Calculated properties

- rhombohedral Ca3AsPO8 (R3m, rhombohedral): HSE06@PBE calculated energy gap 6.4 eV
- cubic K2SnBr6 (Fm-3m), +1.5% biaxial strain in the (001) plane: HSE06 calculated energy gap 2.1 eV
- hexagonal Sc2InAlO6 (P-6m2, hexagonal), at 16 GPa: GW (G0W0 from PBE) calculated energy gap 4.6 eV
- orthorhombic InGa2Al2P5 (Imm2, orthorhombic): PBE calculated energy gap 1.5 eV
- GaAl2P2As (P3m1): MS2 calculated energy gap 1.5 eV
- tetragonal ScAlN2 (P4/mmm, tetragonal), uniaxial strain ∥ [100]: +2%: rSCAN calculated energy gap 1.1 eV
- cubic Ge3N4 (I-43d, cubic): PBE0@PBE calculated energy gap 4.1 eV
- rock-salt MgSe (Fm-3m), +2.4% biaxial strain in the (111) plane, other dimensions held: r2SCAN calculated energy gap 2.3 eV [measured: unstrained MgSe (zinc blende, F-43m): band gap = 4.05 eV (300 K)]
- orthorhombic Ag8SnSe6 (Pmn2_1, orthorhombic), +3% (001) biaxial strain, out-of-plane dimension fixed: r2SCAN calculated energy gap 0.3 eV [measured: unstrained Ag8SnSe6 (Pmn21): band gap = 0.8 eV (powder, optical absorption)]
- orthorhombic AlBN2 (Pmm2, orthorhombic): rev-vdW-DF2 calculated energy gap 2.4 eV
- trigonal InB2N2Sb (P3m1, trigonal), at 1.5 GPa: r²SCAN+D3(BJ) calculated energy gap 0.0 eV
- orthorhombic Pb3SnSe2Te2 (Pmmm, orthorhombic): LDA calculated energy gap 0.0 eV
- anatase-type SnO2 (I41/amd): HSE06@PBE calculated energy gap 3.2 eV [measured: SnO2 (phase not stated): band gap = 3.5 eV (before swift heavy ion irradiation)]
- Pb2SnTiO6 (R3m): HSE06 calculated energy gap 4.0 eV
- orthorhombic TiGeO4 (Cmmm, orthorhombic), -0.5% isotropic strain within the (010) plane: GW (G0W0 from PBE) calculated energy gap 2.9 eV
- orthorhombic ZrSnO4 (Cmmm, orthorhombic): HSEsol calculated energy gap 3.7 eV
- PbAl2ZrO6 (P4/mmm): LDA calculated energy gap 1.8 eV
- trigonal VAsCl (P3m1, trigonal), +3% isotropic strain within the (0001) plane: PBE+D3(BJ) calculated energy gap 0.0 eV
- K2MoO4 (Fd-3m): HSE06@PBE calculated energy gap 6.4 eV
- orthorhombic perovskite CdSnO3: HSE06@PBE calculated energy gap 2.1 eV [measured: optical gap = 3.0 eV (at an unstated temperature)]
- CdSn5O6, sheet: PBE calculated energy gap 1.6 eV
- tetragonal ScSi2NbO8 (I-4m2, tetragonal), cell parameters taken from LuSi2NbO8: HSE06 calculated energy gap 4.2 eV
- Ruddlesden-Popper Sr2TiO4 (I4/mmm, tetragonal), +0.75% isotropic strain within the (100) plane: r2SCAN calculated energy gap 2.4 eV [measured: unstrained Sr2TiO4 (I4/mmm): band gap = 3.5 eV (powder, UV-Vis against BaSO4)]
- orthorhombic NbWO5 (Pmc2_1, orthorhombic): HSE06 calculated energy gap 0.0 eV